DFT results

Crystal & Symmetry & System & Functional & Remark & Result & measured \\
\hline
Na$_6$CS & #47 & pressurized to 3 GPa & LDA & - & density of states within about 0.2 eV of the Fermi level 0.295 states/eV per atom & - \\
Pb$_2$HfSnO$_6$ & #25 & +1.6% strain along [100], no Poisson relaxation & PBEsol & - & mean distance to the nearest neighbour 2.137 Å; shortest distance from Sn to its first shell of neighbours 2.019 Å; longest distance from Sn to its first shell of neighbours 2.136 Å & - \\
Ca$_3$ZrSn$_2$O$_9$ & #65 & - & r²SCAN+rVV10 & - & theoretical band gap 3.52 eV & - \\
Mo (molybdenum) & #225 & - & PBE & - & density 9.957 g/cm³; mean distance to the nearest neighbour 2.829 Å; lattice constant a 4.000 Å; mean distance from the Mo site to its 12 nearest neighbours 2.829 Å & Mo (cubic, Im-3m): density = 10.2 g/cm³ \\
MoReS4 & P-6m2 & at 1 GPa & LDA & - & density of states within about 0.2 eV of the Fermi level 0.532 states/eV per atom & - \\
NaHS (sodium hydrosulfide) & #11 & strained +5.4% in shear between [001] and [010] & LDA & - & energy relative to the unstrained cell 1.332 meV/atom; shear stress 0.507 GPa & - \\
CaSi$_2$ (calcium disilicide) & #225 & - & revPBE & - & formation energy 0.52 eV per atom & CaSi2 (R-3m): formation enthalpy = -151.04 kJ/mol \\
CuMnS$_2$ & #166 & - & PBEsol & - & formation energy -0.41 eV per atom & - \\
BiBr$_3$ (bismuth bromide) & #182 & -4.5% (0001) biaxial strain, out-of-plane dimension fixed & HSE06@PBE & - & theoretical band gap 2.57 eV & - \\
ScInAlN$_3$ & #156 & biaxially strained by +2% in the (0001) plane & PET-OMat-S (machine-learned potential) & - & energy relative to the unstrained cell 11.83 meV/atom; mean in-plane stress, positive in tension 8.439 GPa & - \\
Ag (silver) & #225 & - & PET-OMat-S (machine-learned potential) & - & volume 17.9 Å³ per atom & volume = 17.05 Å³/atom (293 K, diffraction) \\
Ti$_2$Nb$_3$C$_2$N$_3$ & #160 & pressurized to 6 GPa & r2SCAN & - & lattice constant a 3.075 Å; lattice constant c 37.76 Å; density 7.097 g/cm³; mean distance to the nearest neighbour 2.147 Å; mean distance from the Ti site to its 6 nearest neighbours 2.138 Å & - \\
In$_2$Al$_5$As$_7$ & #119 & biaxially strained by +1.5% in the (110) plane & PET-MAD-S 1.6 (machine-learned potential) & - & volume 24.7 Å³ per atom & - \\
wurtzite zinc telluride & #186 & - & B3LYP & - & theoretical band gap 2.58 eV & ZnTe (P63mc): band gap = 2.3 eV (nanostructure, micro-photoluminescence of single nanowires at room temperature) \\
SiWO$_4$ & #65 & - & PBEsol & - & volume 9.4 Å³ per atom & - \\
HfZrO4 & P-4m2 & +1% uniaxial strain along [110] & LDA & - & theoretical smallest direct gap 4.156 eV & - \\
CdBi$_2$O$_6$ & #136 & lattice fixed to that of ZnBi$_2$O$_6$ & revTPSS & doubtful & density of states within about 0.4 eV of the Fermi level 0.101 states/eV per atom & - \\
Sc$_2$Mn$_2$Fe$_2$O$_9$ & #14 & - & PBE+U & - & largest spin moment on one atom 4.240 μB & - \\
Sc$_3$In$_2$N$_5$ & #139 & biaxially strained by +1% in the (001) plane & PBE & - & lowest optical phonon at the zone centre (negative if imaginary) 98.75 cm⁻¹ & - \\
CsCdI$_3$ (cesium cadmium triiodide) & #221 & - & PBEsol & - & formation energy -1.13 eV per atom & - \\
Al$_2$Te$_3$ (aluminum telluride) & #146 & - & LDA & - & theoretical band gap 0.63 eV & Al2Te3 (phase not stated): band gap = 2.5 eV \\
WMoO$_6$ & #25 & - & SevenNet-l3i5 (machine-learned potential) & - & volume 14.6 Å³ per atom & - \\
GaAlAsSb & #160 & [0001] axis strained uniaxially by -1% & PBEsol & - & volume 25.6 Å³ per atom & - \\
Li3OCl & Pm-3m & +1.5% biaxial strain in the (111) plane & GW (G₀W₀@PBE) & - & theoretical band gap 7.09 eV & - \\
In4TeSe2S & R3m & - & PBE+D3(BJ) & - & volume 29.7 Å³ per atom & - \\
Mo$_2$Re$_2$S$_5$Se$_3$ & #6 & strained +4.5% in shear between [010] and [001] & r²SCAN+rVV10 & doubtful: the cells may differ in a second way, such as a distortion that only some of them made, so their differences needn't come from the stated change & density of states within about 0.4 eV of the Fermi level 0.449 states/eV per atom & - \\
TaW$_2$Mo$_3$ & #6 & [100] axis strained uniaxially by -1.5% & PET-MAD-S 1.6 (machine-learned potential) & - & volume 16.0 Å³ per atom & - \\
AlN (aluminum nitride) & #216 & - & MACE-MPA-0 (machine-learned potential) & - & shear modulus (Hill average) 116.0 GPa; Young's modulus (Hill average) 293.2 GPa; elastic constant C11 298.6 GPa; elastic constant C12 160.4 GPa; elastic constant C44 164.2 GPa & AlN (P63mc): shear modulus = 127 GPa (typical polycrystalline ceramic, density 3.23 g/cm3); AlN (phase not stated): Young's modulus = 320 GPa (ceramic, density 3.0 g/cm3) \\
RbYCdN$_2$ & #46 & - & HSE06 & doubtful: it includes the strain energy of another functional's geometry & energy relative to the P-4m2 order 101.2 meV/atom & - \\
CdI2-type magnesium bromide & - & +1% (0001) biaxial strain, out-of-plane dimension fixed & HSE06@PBE & - & theoretical band gap 5.43 eV & unstrained MgBr2 (P-3m1): band gap = 8.2 eV \\
WSeTe & - & isolated sheet & PBEsol & - & hole mass (harmonic mean over directions) 0.448 m_e & - \\
Pt$_2$GeSi & #26 & - & PET-MAD-S 1.6 (machine-learned potential) & - & formation energy -0.56 eV per atom & - \\